Calculated properties

ZrNb5CN5 (space group P3m1, no. 156) (at 8 GPa) was studied in DFT-r2SCAN, where its volume per atom equals 11 Å^3/atom. hexagonal close-packed Ru (-3.6% biaxial strain in the (11-20) plane) was studied in GFN1-xTB (tight binding), where its lowest optical phonon frequency at Γ (imaginary shown as negative) equals 178.9 cm^-1. TiV2Si6 (space group C222, no. 21) was studied in AM05, where its density of states N(E) averaged over approximately E_F ± 0.2 eV equals 0.333 states/eV per atom. K2NiVF7 (space group Imma, no. 74) was studied in PBE+U, where its total magnetic moment per atom equals 0.4 μB/atom. zinc-blende GaAs (space group F-43m, no. 216) was studied in GW (G0W0 from PBE), where its calculated bandgap equals 1.0 eV. As measured, it has a band gap of 1.42 eV (300 K, bulk). Within rSCAN, face-centered cubic Au is found to have a volume per atom of 18 Å^3/atom. Experiment gives it a volume of 16.88 Å³/atom (293 K, diffraction). Lu2YSc3O9 (space group P3m1, no. 156) (+1.5% biaxial strain in the (0001) plane) was studied in PET-MAD-S 1.6 (machine-learned potential), where its E(ε) − E(0) equals 5.022 meV atom⁻¹ and its average in-plane stress (tensile positive) equals 4.396 GPa. Mn2CoNiSb2 (space group R3m, no. 160) was studied in MACE-MPA-0 (machine-learned potential), where its E_f equals -0.2 eV per atom.